Compound; Space group; Case; Theory; Remark; Result; measured
Hf5MnBi2; I4/mcm, tetragonal; -; PBE; -; V/N 22.0 Å^3/atom; -
NbS2; -; 2D slab; GFN1-xTB (tight binding); without LO-TO splitting; highest optical phonon frequency at Γ 357 cm-1; -
Ni5Ge3; C2/c, monoclinic; at p = 15 GPa; PBEsol; -; "lattice constant a 10.44 Å; b-axis length 6.513 Å; unit-cell parameter c 6.123 Å; ρ_calc 9.488 g/cm3; mean nearest-neighbour (NN) spacing 2.317 Å; shortest center-to-vertex distance in the Ge coordination polyhedron 2.291 Å"; -
Ti2ZrMoGe4; C2/m; -; r²SCAN; -; "ρ_calc 6.676 g/cm3; mean nearest-neighbour (NN) spacing 2.588 Å; lattice constant a 12.55 Å; b-axis length 3.676 Å; unit-cell parameter c 6.254 Å; angle β between the conventional lattice vectors a and c 98.59 deg"; -
PbMgSSe; Pmm2; -; PBE; -; hole effective mass mh* harmonically averaged over directions 0.341 m0; -
Ga5C3N; P6_3mc, hexagonal; -; PET-OMat-S (machine-learned potential); -; V/N 12.5 Å^3/atom; -
ordered Hg0.8Cd0.2Te; Imm2, orthorhombic; -; MACE-MPA-0+D3(BJ) (machine-learned potential); without LO-TO splitting; highest optical phonon frequency at Γ 142 cm-1; Hg0.8Cd0.2Te (alloy, F-43m): highest zone-centre phonon = 152 cm⁻¹ (film, 300 K, far-infrared reflectivity)
K4OI2; I4/mmm; -1% biaxial strain in the (100) plane; PBE; -; "strain-induced change in total energy 0.829 meV/atom; mean in-plane stress σ∥ (positive = tensile) -0.326 GPa"; -
NiNb2O6; P-1, triclinic; keeping the NiV2O6 lattice; vdW-DF-C09; -; net magnetization 0.22 μB/atom; -
Ti3NbNi2Al6; P2/m, monoclinic; -; PBEsol; -; "ρ_calc 4.891 g/cm3; mean nearest-neighbour (NN) spacing 2.557 Å; lattice constant a 7.195 Å; b-axis length 2.905 Å; unit-cell parameter c 8.935 Å; angle β between the conventional lattice vectors a and c 110.3 deg"; -
In4P2NSb; R3m, rhombohedral; -; LDA; -; V/N 24.3 Å^3/atom; -
tistarite (Ti2O3); -; -; LDA; doubtful; density of states within about 0.2 eV of the Fermi energy 0.414 states/eV per atom; -
SnGeBi2Sb2S8; P2; -; PBE; -; "ρ_calc 5.074 g/cm3; mean nearest-neighbour (NN) spacing 2.626 Å; lattice constant a 6.836 Å; b-axis length 8.216 Å; unit-cell parameter c 6.854 Å; angle β between the conventional lattice vectors a and c 109.4 deg"; -
KMnF3; P4/mmm, tetragonal; -; r²SCAN; -; "ρ_calc 3.427 g/cm3; mean nearest-neighbour (NN) spacing 2.264 Å; average distance from the Mn site to its 6 nearest neighbors 2.091 Å"; KMnF3 (perovskite, Pm-3m): density = 3.395 g/cm³ (pycnometry)
HfAgGa2; P4/mmm, tetragonal; (001) plane strained biaxially by +3%; r²SCAN; -; "average band velocity magnitude at EF 7.479 10⁵ m/s; mean in-plane stress σ∥ (positive = tensile) 4.464 GPa"; -
HfS2; -; 2D slab; LAK; -; EA 4.91 eV; -
1T-PtS2; -; keeping the PtSe2 lattice; r2SCAN+rVV10; doubtful: it relaxed to a cell whose proportions differ from the given one's by over 8%; lowest ω_opt(Γ) (< 0 if imaginary) 263.2 cm-1; -
ordered Ga0.75Al0.25N; R-3m, rhombohedral; (0001) plane strained biaxially by +1.5%; r2SCAN+D3(BJ); -; hole effective mass mh* harmonically averaged over directions 0.715 m0; -
W2CoSi; F-43m, cubic; -; PBE; without LO-TO splitting; highest optical phonon frequency at Γ 259 cm-1; -
Pb3Si3N8; R-3m, rhombohedral; -; PET-MAD-S 1.6 (machine-learned potential); -; lowest ω_opt(Γ) (< 0 if imaginary) 41.24 cm-1; -
RuNiSi4; R-3m, rhombohedral; -; PBEsol; -; density of states within about 0.2 eV of the Fermi energy 0.352 states/eV per atom; -
Ba2BiTaO6; P4/mmm, tetragonal; -; LDA; -; density of states within about 0.2 eV of the Fermi energy 0.085 states/eV per atom; -
PbIn; R-3m; -; LAK; -; calculated energy band gap 0.00 eV; PbIn (phase not stated): band gap = 0 eV (a metal, no gap)
ordered Sc0.5Al0.5N; P3m1, trigonal; (0001) plane strained biaxially by +3%; PBEsol; -; direction-averaged optical dielectric constant 6.050; -
MgNb2O6; P42/mnm; -; SevenNet-l3i5 (machine-learned potential); -; lowest ω_opt(Γ) (< 0 if imaginary) -103.6 cm-1; -
CuAl5; Amm2, orthorhombic; -; MACE-MPA-0 (machine-learned potential); -; V/N 15.6 Å^3/atom; -
WGeSi; I4mm, tetragonal; (001) plane strained biaxially by -2%; PBE; -; "density of states within about 0.2 eV of the Fermi energy 0.184 states/eV per atom; average band velocity magnitude at EF 5.101 10⁵ m/s"; -
LiIn; Pm-3m, cubic; keeping the LiPb lattice; PBE; -; K0 16 GPa; unstrained LiIn (NaTl type, Fd-3m): bulk modulus = 39 GPa
MgCd3Zn2S6; P3m1, trigonal; uniaxially strained by +0.75% along [1-100]; PBE; -; "strain-induced change in total energy 0.220 meV/atom; stress along the uniaxial loading direction (positive for tension) 0.462 GPa"; -
GeSc2Se2Te2; I-4m2, tetragonal; (001) plane strained biaxially by +1.6%; PBEsol; -; strain component in the direction normal to (001) -0.291 %; -
YPdGaO4; I4mm; -; PBE; -; "ρ_calc 5.727 g/cm3; mean nearest-neighbour (NN) spacing 2.038 Å; lattice constant a 3.885 Å; unit-cell parameter c 12.64 Å; average distance from the Ga site to its 4 nearest neighbors 1.983 Å"; -
Cs2SnCl6; Fm-3m, cubic; at p = 1 GPa; GLLB-SC; doubtful; hole effective mass mh* harmonically averaged over directions 1.712 m0; -